Formula, Space group, experiment, Theory, Remark, Mean atomic volume [Å³ per atom]
monoclinic LaCu2F6, #12, -, DFT-PBEsol, -, 14.7
tetragonal Ti3MoCu2, #123, -, SevenNet-0 (machine-learned potential), -, 15.0
monoclinic La6PtSe5, #12, -, PET-OMat-S (machine-learned potential), -, 28.6
triclinic Ta2Nb2AsP7, #1, -, PET-OMat-S (machine-learned potential), -, 16.5
trigonal BaPtTeO6, #149, -, DFT-r2SCAN, -, 15.5
orthorhombic Ag2Al2TeSe3, #42, -, DFT-PBEsol, -, 25.4
hexagonal ZrPtZn, #189, -, r2SCAN+D3(BJ)-ATM, -, 17.2
orthorhombic InAl3As2P2, #25, -, SCAN, -, 22.7
rhombohedral Y4SeS2, #166, -, r2SCAN+D3(BJ), -, 23.8
orthorhombic CrMnNi4, #38, -, MACE-MPA-0 (machine-learned potential), -, 11.2
monoclinic NbNO, #12, NbNO (P21/c): volume = 10.65 Å³/atom (diffraction), DFT (LDA), -, 13.2
Ag2B2TeSe3, P1, -, DFT-r2SCAN, -, 20.2
hexagonal VMo3N4, #187, -, DFT-r2SCAN, -, 9.7
Ti2RuSi2, P4/mbm, -, SG4, -, 14.3
monoclinic Cd3SnAt8, #6, -, r2SCAN+rVV10, -, 39.7
orthorhombic CuSbS, #62, -, DFT-PBEsol, -, 21.8
Ba2DySbO6, Fm-3m, volume = 14.98 Å³/atom (diffraction), MACE-MPA-0 (machine-learned potential), -, 15.4
tetragonal WRu2Al, #123, -, DFT-PBEsol, -, 13.8
tetragonal Ti5MoZn4, #123, -, SevenNet-l3i5 (machine-learned potential), -, 15.7
Sc3InTi2Zn2N2, Fmmm, -, DFT-r2SCAN, -, 16.1
monoclinic Ti2SnS4Te2, #8, -, vdW-DF3-opt1, -, 23.7
Pd5Al6, C2/m, -, DFT-PBEsol, doubtful: it relaxed to a cell whose proportions differ from the given one's by over 8%, 14.8
tetragonal CuAl2Se4, #121, -, SOGGA, -, 22.2
triclinic Ba4ZnHgAsP3, #1, -, DFT-PBEsol, -, 29.3